DFT results

## Ni2GaAs (Pmc21)
PET-OMat-S (machine-learned potential) results
shear modulus (Hill average): 49.98 GPa
Young's modulus (Hill average): 132.3 GPa

## PtCu5 (P-3m1)
EAM (force field) results
shear modulus (Hill average): 41.34 GPa
Young's modulus (Hill average): 112.8 GPa
elastic constant C11: 210.3 GPa
elastic constant C12: 111.6 GPa
elastic constant C13: 89.97 GPa
elastic constant C33: 236.7 GPa

## Y3Sc2InN6 (Cm)
PET-OMAD-S+D3(BJ) (machine-learned potential) results
shear modulus (Hill average): 116.3 GPa
Young's modulus (Hill average): 286.5 GPa
highest zone-centre vibration of the computed cell: 646.9 cm⁻¹
energy of mixing from Sc5InN6 and Y5InN6 in the C2/m structure: 44.28 meV/atom

## ordered Hf0.25Ti0.75NCl (Cmm2)
PET-OMAD-S+D3(BJ) (machine-learned potential) results
shear modulus (Hill average): 39.67 GPa
Young's modulus (Hill average): 95.85 GPa

## ordered In0.8Al0.2P0.6As0.4 (Cm)
MACE-MPA-0 (machine-learned potential) results
shear modulus (Hill average): 27.63 GPa
Young's modulus (Hill average): 72.83 GPa

## ordered Al0.5In0.5N (P-4m2)
PBEsol results
shear modulus (Hill average): 78.72 GPa
Young's modulus (Hill average): 204.0 GPa
energy of mixing from InN and AlN in the F-43m structure: 53.01 meV/atom
Poisson's ratio (Hill average): 0.296
longitudinal speed of sound in a polycrystal: 7.010 km/s
transverse speed of sound in a polycrystal: 3.776 km/s

## MnFe2Ni (P4/mmm)
MEAM (force field) results
shear modulus (Hill average): 51.49 GPa
Young's modulus (Hill average): 139.7 GPa
elastic constant C11: 254.6 GPa
elastic constant C12: 96.04 GPa
elastic constant C13: 141.3 GPa
elastic constant C33: 194.1 GPa

## ordered Na0.5Li0.5Ta0.5Nb0.5O3 (R3)
SevenNet-0 (machine-learned potential) results
shear modulus (Hill average): 49.99 GPa
Young's modulus (Hill average): 128.0 GPa
elastic constant C11: 167.9 GPa
elastic constant C12: 50.65 GPa
elastic constant C13: 62.43 GPa
elastic constant C33: 191.8 GPa

## BiSbSeTe2 (R3m)
SevenNet-0+D3(BJ) (machine-learned potential) results
shear modulus (Hill average): 11.88 GPa
Young's modulus (Hill average): 32.46 GPa
elastic constant C11: 60.14 GPa
elastic constant C12: 30.64 GPa
elastic constant C13: 32.52 GPa
elastic constant C33: 51.60 GPa

## TaNbCN (Pmm2)
PET-OMat-S (machine-learned potential) results
shear modulus (Hill average): 137.4 GPa
Young's modulus (Hill average): 355.6 GPa
Poisson's ratio (Hill average): 0.294

## ZrS3 (P2_1/m)
PET-MAD-S 1.6+D3(BJ) (machine-learned potential) results
shear modulus (Hill average): 25.96 GPa
Young's modulus (Hill average): 63.45 GPa
Poisson's ratio (Hill average): 0.222

## Hf3ZrMn8 (P3m1)
SevenNet-0 (machine-learned potential) results
shear modulus (Hill average): 26.20 GPa
Young's modulus (Hill average): 74.83 GPa
highest zone-centre vibration of the computed cell: 231.4 cm⁻¹
energy of mixing from ZrMn2 and HfMn2 in the P63/mmc structure: -0.648 meV/atom
Poisson's ratio (Hill average): 0.428
longitudinal speed of sound in a polycrystal: 4.476 km/s

## Zr2TiWSi8 (C222)
PET-MAD-S 1.6 (machine-learned potential) results
shear modulus (Hill average): 104.4 GPa
Young's modulus (Hill average): 250.9 GPa
highest zone-centre vibration of the computed cell: 425.5 cm⁻¹

## InGaAl4P6 (C222)
PET-OMAD-S (machine-learned potential) results
shear modulus (Hill average): 39.65 GPa
Young's modulus (Hill average): 101.9 GPa
highest zone-centre vibration of the computed cell: 431.8 cm⁻¹
energy of mixing from GaAl2P3 and InAl2P3 in the I-4m2 structure: 0.922 meV/atom
Poisson's ratio (Hill average): 0.285
Vickers hardness (empirical estimate): 5.987 GPa

## Zr3Ti4PdSi8 (Pm)
MACE-MPA-0 (machine-learned potential) results
shear modulus (Hill average): 69.38 GPa
Young's modulus (Hill average): 177.5 GPa

## ordered SnSe1.5S0.5 (R-3m)
SevenNet-l3i5 (machine-learned potential) results
shear modulus (Hill average): 14.30 GPa
Young's modulus (Hill average): 36.81 GPa
highest zone-centre vibration of the computed cell: 274.1 cm⁻¹
energy of mixing from SnS2 and SnSe2 in the Fd-3m structure: 5.179 meV/atom
Poisson's ratio (Hill average): 0.287
longitudinal speed of sound in a polycrystal: 3.068 km/s

## ordered Hf0.75Zr0.25O2 (P1)
MACE-MPA-0+D3(BJ) (machine-learned potential) results
shear modulus (Hill average): 106.3 GPa
Young's modulus (Hill average): 273.8 GPa
highest zone-centre vibration of the computed cell: 706.2 cm⁻¹
energy of mixing from HfO2 and ZrO2 in the Pca21 structure: 1.898 meV/atom
Poisson's ratio (Hill average): 0.288
longitudinal speed of sound in a polycrystal: 6.189 km/s

## Ga3PAsSb (P3m1)
PBEsol results
remark: doubtful
shear modulus (Hill average): 37.60 GPa
Young's modulus (Hill average): 94.59 GPa
elastic constant C11: 118.4 GPa
elastic constant C12: 41.93 GPa
elastic constant C13: 32.39 GPa
elastic constant C33: 136.0 GPa

## HfTaZr2Fe8 (P3m1)
PET-OMat-S (machine-learned potential) results
shear modulus (Hill average): 61.57 GPa
Young's modulus (Hill average): 154.2 GPa
highest zone-centre vibration of the computed cell: 321.9 cm⁻¹
energy of mixing from HfZrFe4 and TaZrFe4 in the P-6m2 structure: 1.499 meV/atom

## TiCrTa2O8 (Imm2)
CHGNet 0.3.0 (machine-learned potential) results
shear modulus (Hill average): 51.98 GPa
Young's modulus (Hill average): 137.8 GPa
highest zone-centre vibration of the computed cell: 680.2 cm⁻¹
Poisson's ratio (Hill average): 0.325
longitudinal speed of sound in a polycrystal: 5.319 km/s
transverse speed of sound in a polycrystal: 2.707 km/s

## ilmenite LiNbO3
PBE results
shear modulus (Hill average): 34.04 GPa
Young's modulus (Hill average): 89.73 GPa
elastic constant C11: 206.7 GPa
elastic constant C12: 99.89 GPa
elastic constant C13: 16.95 GPa
elastic constant C33: 119.6 GPa
experiment: LiNbO3 (R3c): shear modulus 68 GPa, Young's modulus 170 GPa

## InGaAl4N6 (Cm)
MACE-MPA-0 (machine-learned potential) results
shear modulus (Hill average): 98.76 GPa
Young's modulus (Hill average): 249.1 GPa
highest zone-centre vibration of the computed cell: 772.8 cm⁻¹
energy of mixing from GaAl2N3 and InAl2N3 in the Cm structure: 13.10 meV/atom

## Hf2TiSnO8 (P2)
MACE-MPA-0 (machine-learned potential) results
shear modulus (Hill average): 46.65 GPa
Young's modulus (Hill average): 127.8 GPa
highest zone-centre vibration of the computed cell: 743.6 cm⁻¹
energy of mixing from HfTiO4 and HfSnO4 in the P2/c structure: 13.50 meV/atom
Poisson's ratio (Hill average): 0.370
longitudinal speed of sound in a polycrystal: 5.839 km/s

## LaY3O4I4 (I4mm)
PBE+D3(BJ) results
shear modulus (Hill average): 24.03 GPa
Young's modulus (Hill average): 58.60 GPa
highest zone-centre vibration of the computed cell: 562.5 cm⁻¹
energy of mixing from LaOI and YOI in the P4/nmm structure: 10.99 meV/atom
Poisson's ratio (Hill average): 0.219

## B1 YBi
MACE-MPA-0 (machine-learned potential) results
shear modulus (Hill average): 30.46 GPa
Young's modulus (Hill average): 76.38 GPa
elastic constant C11: 121.0 GPa
elastic constant C12: 17.02 GPa
elastic constant C44: 20.98 GPa
Poisson's ratio (Hill average): 0.254

## ordered InBr0.25Cl0.25I0.5 (Cm)
PET-OMat-S (machine-learned potential) results
shear modulus (Hill average): 4.60 GPa
Young's modulus (Hill average): 12.05 GPa
highest zone-centre vibration of the computed cell: 112.1 cm⁻¹
energy of mixing from In2ClI and In2BrI in the C2/m structure: 1.630 meV/atom
Poisson's ratio (Hill average): 0.309
longitudinal speed of sound in a polycrystal: 1.876 km/s

## YInAlN3 (Cm)
PBE results
shear modulus (Hill average): 52.23 GPa
Young's modulus (Hill average): 139.0 GPa
highest zone-centre vibration of the computed cell: 662.3 cm⁻¹
Poisson's ratio (Hill average): 0.331
longitudinal speed of sound in a polycrystal: 6.331 km/s
transverse speed of sound in a polycrystal: 3.183 km/s

## ordered Al0.4In0.2Ga0.4Sb (C2)
SevenNet-l3i5 (machine-learned potential) results
shear modulus (Hill average): 16.78 GPa
Young's modulus (Hill average): 43.66 GPa
highest zone-centre vibration of the computed cell: 267.1 cm⁻¹
energy of mixing from In3Ga2Sb5 and Al3Ga2Sb5 in the C2 structure: 2.053 meV/atom
Poisson's ratio (Hill average): 0.301
Vickers hardness (empirical estimate): 2.534 GPa

## Hg3Zn3TeSe5 (P31m)
Stillinger-Weber (force field) results
shear modulus (Hill average): 23.88 GPa
Young's modulus (Hill average): 63.14 GPa
highest zone-centre vibration of the computed cell: 309.5 cm⁻¹
energy of mixing from HgZnSe2 and HgZnTe2 in the P3m1 structure: -0.535 meV/atom

## ordered Al0.5In0.5GaO3 (Cm)
SevenNet-l3i5 (machine-learned potential) results
shear modulus (Hill average): 47.49 GPa
Young's modulus (Hill average): 128.1 GPa
highest zone-centre vibration of the computed cell: 758.3 cm⁻¹
energy of mixing from InGaO3 and AlGaO3 in the Cm structure: 54.37 meV/atom

## Ga8Se7S (P3m1)
PET-OMat-S+D3(BJ) (machine-learned potential) results
shear modulus (Hill average): 18.37 GPa
Young's modulus (Hill average): 46.04 GPa
elastic constant C11: 92.75 GPa
elastic constant C12: 26.81 GPa
elastic constant C13: 9.46 GPa
elastic constant C33: 37.12 GPa

## rock-salt PbSe (Fm-3m)
PET-OMat-S (machine-learned potential) results
shear modulus (Hill average): 22.38 GPa
Young's modulus (Hill average): 57.11 GPa
elastic constant C11: 105.9 GPa
elastic constant C12: 10.76 GPa
elastic constant C44: 12.78 GPa
Poisson's ratio (Hill average): 0.276
experiment: shear modulus 25.3 GPa (rock salt, ultrasonic sound velocity), Young's modulus 64.3 GPa (polycrystal, PECS sintered, resonant ultrasound spectroscopy), C11 123.7 GPa (rock salt, 298 K), C12 19.3 GPa (300 K), C44 15.9 GPa (rock salt, 298 K), Poisson's ratio 0.28